Calculated properties

L10 MnPd (P4/mmm) (-0.75% uniaxial strain along [110]) was studied in DFT (LDA), where its average volume per atom equals 14 Å³ per atom. As measured, unstrained MnPd (P4/mmm) has a volume of 14.84 Å³/atom (diffraction).
Within DFT-PBEsol, cubic Mo<sub>6</sub>RhAg (#200) is found to have an average volume per atom of 15 Å³ per atom.